Simulation summary

r2SCAN meta-GGA gives Cu₁₁Ir (No. 189) a unit-cell parameter a of 4.423 Å, a unit cell dimension c of 8.369 Å, a ρ of 10.44 g/cm³, an avg. NN distance r_NN of 2.537 Å, a minimum first-shell distance around Ir of 2.554 Å and a largest Ir–ligand distance in the first coordination shell of 2.588 Å. DFT-LDA predicts that AuLa (No. 194) (in the unit cell of LaPt) has a calculated E_gap of 0.00 eV. MACE-MPA-0 (machine-learned potential) predicts that Pd3Co4Ni (Pm) (remark: without LO-TO splitting) has a highest-frequency Γ mode without LO–TO splitting of 252 cm-1. DFT-LDA predicts that a sheet of PbFI has a calculated E_gap of 2.20 eV. MACE-MPA-0 (machine-learned potential) gives PbTiO₃ (PTO) (No. 38) a volume per atom of 13.1 Å³ per atom. Experimentally, PbTiO3 (P4mm) has a volume of 12.68 Å³/atom (298 K, diffraction). DFT-LDA gives CuFe₂Hf₃ (No. 123) (remark: doubtful: it includes the strain energy of another functional's geometry) an enthalpy of formation of -0.31 eV/atom. rev-vdW-DF2 predicts that RhSeBr (P3m1) has an electron effective mass of 0.77 m_0. r2SCAN meta-GGA predicts that NaSbS2 (P4/mmm) has a volume per atom of 21.3 Å³ per atom. In the lab, NaSbS2 (P-1) shows a volume of 23.95 Å³/atom (diffraction). GGA-PBEsol gives Ni₆PdSi₄ (No. 156) a D(E) averaged from about 0.4 eV below to about 0.4 eV above E_F of 0.498 states/eV per atom. GAM gives MnInAgTe₂ (No. 119) a net magnetization of 0.00 Bohr magnetons per atom. r2SCAN meta-GGA predicts that Co₂Ti₂Y (No. 139) has a D(E) averaged from about 0.2 eV below to about 0.2 eV above E_F of 0.762 states/eV per atom. r2SCAN0 gives anticotunnite lithium oxide (+1.5% strain along [001], no Poisson relaxation) a calculated E_gap of 8.73 eV. As measured, unstrained Li2O (Fm-3m) has an optical gap of 6.6 eV (optical absorption).